Simulation summary

At the PET-OMat-S (machine-learned potential) level, orthorhombic GaAl2PAs2 (space group Imm2, no. 44) shows a volume per atom of 22.7 Å³ per atom.

At the MACE-MPA-0+D3(BJ) (machine-learned potential) level, c-boron nitride shows a volume per atom of 5.9 Å³ per atom. In experiments on it, the volume is 5.91 Å³/atom (diffraction).

At the SevenNet-0 (machine-learned potential) level, trigonal HfZr2N3 (space group P-3m1, no. 164) shows a volume per atom of 12.1 Å³ per atom.

At the DFT-PBE level, orthorhombic TiMo (space group Cmmm, no. 65) shows a volume per atom of 16.0 Å³ per atom.